Calculated properties

DFT (r2SCAN) gives Y$_5$Pd$_2$Sb (I4/mcm) a cell volume per atom of 26 Å³ per atom.
DFT (r2SCAN) predicts that NdIrGe$_2$ (Immm) has a cell volume per atom of 20 Å³ per atom.
vdW-DF3-opt2 gives HgNb$_2$Te$_4$ (P3m1) a cell volume per atom of 28 Å³ per atom.
DFT (r2SCAN) predicts that Sr$_2$PdAs (Pmmn) has a cell volume per atom of 28 Å³ per atom.
DFT (r2SCAN) gives GeSi$_6$C$_7$ (Cmc2$_1$) a cell volume per atom of 11 Å³ per atom.
DFT (PBE) predicts that BaTaN$_2$ (P4/nmm) has a cell volume per atom of 17 Å³ per atom.
DFT (r2SCAN) predicts that rocksaline MgMoN$_2$ has a cell volume per atom of 10 Å³ per atom. In experiments on it, the volume is 9.68 Å³/atom (298 K, diffraction).
DFT (r2SCAN) gives sodium trifluorostannate (Pnma) a cell volume per atom of 16 Å³ per atom.
r2SCAN+rVV10 predicts that CsSmS$_2$ (R-3m) has a cell volume per atom of 30 Å³ per atom.
DFT (r2SCAN) predicts that Er2Co2Tl (Cmmm) has a cell volume per atom of 20 Å³ per atom.
DFT (LDA) predicts that ZrAsP (P4/nmm) has a cell volume per atom of 17 Å³ per atom.
DFT (r2SCAN) gives Ba$_2$CaPd$_2$ (R-3) a cell volume per atom of 32 Å³ per atom.